Simulation summary

At the r2SCAN+rVV10 level, lead palladium oxide (#74) shows a formation energy of -0.97 eV per atom.

At the r2SCAN level, AlAs, doped with 10^18.5 cm⁻³ Be, grown at 600 °C with anion share 0.5 shows a log10 of the holes per cm³ of 18.30, a log10 of the compensating charge per cm³ of 14.57, a log10 of the solubility per cm³ of 18.73 and a supersaturation of -0.0793 eV.

At the r²SCAN level, CaZn26S27 (#216) shows a density of 4.02 g/cm³, an energy above competing phases of 26 meV/atom and a cohesive energy of 3.23 eV/atom.

At the HSE level, CsGeF3 (R3m) shows a calculated least direct gap of 4.90 eV.

At the r2SCAN+rVV10 level, CuGeI3 (#6) shows a formation energy of -0.22 eV per atom.

According to r²SCAN, CsLaRh4Ge4(001) surface (#129) has a surface energy of 0.32 J/m².

According to GGA-PBEsol, a dilute solid solution of tantalum in copper held at 550 °C and −0.8 GPa (remark: positive pressure is hydrostatic tension) has a solute-vacancy binding energy of 0.0523 eV, a solute's relaxation volume of 7.84 Å³ and an attempt frequency of 3.53 THz.

At the r2SCAN+rVV10 level, ThNH(111) surface (#216) (remark: may be polar) shows a surface energy of 1.72 J/m².

At the r²SCAN level, α-dimagnesium diphosphate shows a calculated least direct gap of 6.17 eV.

According to r²SCAN, LaNi2Th2N5 (#71) has a formation energy of -1.19 eV per atom.

According to GGA-PBE, the (100) surface of BaPt (Fm-3m) has an ionization potential of 4.11 eV.

At the r2SCAN+rVV10 level, the (11-20) surface of TaAs (P-6m2) shows a work function of 4.37 eV.

At the r²SCAN level, CaLa2S3F2 (#129) shows a density of 4.64 g/cm³, an energy above competing phases of 25 meV/atom and a cohesive energy of 5.76 eV/atom.

In the lab, CaSO4 (Cmcm) shows a volume of 12.72 Å³/atom (diffraction). According to r²SCAN, anhydrous calcium sulfate (#121) has a volume of 12.5 Å³ per atom.

At the GGA-PBE level, TaMoN(001) surface (#129) shows a surface energy of 1.22 J/m².

According to r2SCAN+rVV10, CaRuSiH (P4/nmm) has a volume of 16.2 Å³ per atom.

According to r2SCAN+rVV10, LiRhSb (#129) has a density of 7.12 g/cm³, an energy above competing phases of 29 meV/atom, a cohesive energy of 4.01 eV/atom and a states at Fermi level of 0.50 per eV per atom.

At the the study of a defect in DD-RSH-CAM (on r2SCAN's structures) level, F vacancy in CaMg2F6 (P-31m) shows a defect's donor level by DD-RSH-CAM, below the conduction-band bottom of 3.62 eV, a defect's acceptor level by DD-RSH-CAM, above the valence-band top of 11.96 eV and a defect's deepest level by DD-RSH-CAM, from the nearer band edge of 3.62 eV.

According to r2SCAN+U, BeCrO4 (I-4) has a net magnetic moment of 0.00 μB per atom.

According to r²SCAN, Na2ThP2 (#166) has a density of 4.47 g/cm³, an energy above competing phases of 72 meV/atom and a cohesive energy of 3.95 eV/atom.

According to RPBE, RhZnGa(010) surface (#43) has an adsorption energy of C by RPBE of 2.97 eV, an adsorption energy of CH3 by RPBE of 0.93 eV and an adsorption energy of C less that of CH3 by RPBE of 2.04 eV.

According to r²SCAN, LaIrGe (P4/nmm) has a net magnetic moment of 0.00 μB per atom.

At the HSE level, RbLaV2O7 (#38) shows a calculated band gap of 2.63 eV.

According to r2SCAN+rVV10, Ba2ThC6(10-1) surface (#12) has a surface energy of 0.68 J/m².